IrCo9 (space group P-6m2, #187) | DFT (PBEsol) | DOS within ~0.4 eV of EF 1.066 states/eV per atom | near-EF spin polarization -31.86 % | largest on-site spin moment 1.661 Bohr magnetons
NiO (space group R-3m) | r2SCAN meta-GGA | theoretical max. energy gap near EF 2.300 eV | theoretical electronic gap between occupied and empty levels 2.300 eV; vs measured: band gap 4.0 eV (powder, O K-edge x-ray emission and absorption)
YAgSn (space group P63mc, #186), (10-10) slab, 8.1-Å-thick slab | SevenNet-0 (machine-learned potential) | surface formation energy 1.1 J m-2
Cd4Hg2SeTe5 (space group P3m1), As substituting for Te (site 5 of 5), 1 in 15 | r²SCAN+D4 | energy of substitution 1.1 eV
MnGe2 (space group I4/mcm, #140) | r2SCAN meta-GGA | magnetic moment 0.7 μ_B/atom
SnPtS2Te2 (space group Imm2), (110) surface, 10.8 Å film | r²SCAN+SOC (remark: doubtful: it includes the strain energy of another functional's geometry) | surface formation energy 0.5 J m-2
galena (lead monosulfide), nitrogen incorporated on the sulfur sublattice (N_{S}), 1 out of 16 | HSE06 hybrid DFT (remark: doubtful: it includes the strain energy of another functional's geometry) | energy of substitution 4.1 eV
Y6PbGeC2 (space group Fm-3m, #225) | WC | DOS within ~0.4 eV of EF 0.430 states/eV per atom | mixing enthalpy with respect to Pm-3m Y3GeC and Pm-3m Y3PbC 5.337 meV atom⁻¹
Hf2TiS5Se (space group Cm, #8) | HISS | theoretical electronic band gap 1.6 eV
Ti5MoC4Si2 (space group P3m1, #156), neutral titanium antisite on the molybdenum site (Ti_{Mo}), cell size N_atoms = 48 | r²SCAN+SOC | DOS within ~0.4 eV of EF 0.313 states/eV per atom
ordered HfSb0.25As0.5P0.25 (space group P-6m2, #187), lead incorporated on the antimony sublattice (Pb_{Sb}), 1 out of 4 | optB88-vdW (remark: doubtful: it includes the strain energy of another functional's geometry) | energy of substitution 1.4 eV
Ag2SnS2Se (space group Cmc21, #36), (1 0 0) slab, 6.1-Å-thick slab | vdW-DF3-opt1 | ionization energy 6.0 eV